First-principles data

Ga2Sc2YN5 (R-3m) by PET-OMat-S (machine-learned potential) => ΔH_f -1.1 eV per atom
PbMn2Sr2 (Pbam) by DFT (PBE) => ΔH_f 0.2 eV per atom
AlInSe3 (R-3c) by DFT (PBEsol) (remark: doubtful: it includes the strain energy of another functional's geometry) => ΔH_f -0.6 eV per atom
CsRbAgBiCl6 (F-43m) by TPSS => ΔH_f -1.4 eV per atom
NaCl-type AgF by DFT (PBE) => ΔH_f -0.9 eV per atom [observed: formation enthalpy -48.5 kcal/mol (NaCl type, 298 K)]
GeSi11 (Pmm2) by DFT (r2SCAN) => ΔH_f 0.0 eV per atom
Ca3MnCr2O8 (P21) by PBE+U => ΔH_f -2.6 eV per atom
filled skutterudite Fe4LaSb12 by DFT (r2SCAN) (remark: doubtful: it includes the strain energy of another functional's geometry) => ΔH_f -0.1 eV per atom
Ir2TiZn (Fm-3m) by DFT (r2SCAN) => ΔH_f -0.8 eV per atom
Tl2Te5 (I4/m) by RPBE => ΔH_f -0.1 eV per atom
zinc-blende GaP (F-43m) by DFT (PBEsol) => ΔH_f -0.4 eV per atom [observed: formation enthalpy -102.5 kJ/mol (cubic, 298 K)]
YInN2 (R-3m) by r²SCAN+rVV10 (remark: doubtful: it includes the strain energy of another functional's geometry) => ΔH_f -1.1 eV per atom
spinel Al2CdO4 by DFT (r2SCAN) => ΔH_f -2.7 eV per atom [observed: formation enthalpy -1917 kJ/mol (298 K, Kubaschewski's thermochemical tables)]
ZrWS4 (P-6m2) by optB88-vdW (remark: doubtful: it includes the strain energy of another functional's geometry) => ΔH_f -1.2 eV per atom
Mo2Zr3Si3 (P6_3/mcm) by DFT (PBEsol) => ΔH_f -0.8 eV per atom
Cd2SSe (Cm) by DFT (PBE) => ΔH_f -0.6 eV per atom
GaNiLa2Sb4 (P-4m2) by DFT (PBEsol) => ΔH_f -0.7 eV per atom
In2ScYN4 (R-3m), R-3m chemical order, 0% hetero-pairs by DFT-LDA (remark: doubtful: it includes the strain energy of another functional's geometry) => ΔH_f -1.1 eV per atom
Ga2NP (P3m1) by DFT (PBE) => ΔH_f -0.2 eV per atom
Zr3Si3N8 (R3) by MACE-MPA-0 (machine-learned potential) => ΔH_f -1.1 eV per atom
Sn5Ge3Si4 (P3m1) by PET-OMat-S (machine-learned potential) => ΔH_f 0.1 eV per atom
BaHgTe2 (R-3m) by DFT (PBEsol) => ΔH_f -0.7 eV per atom
CuPt-ordered In2AsSb by DFT (PBE) => ΔH_f -0.2 eV per atom
HgK4P2 (R-3m) by PET-OMat-S (machine-learned potential) => ΔH_f -0.4 eV per atom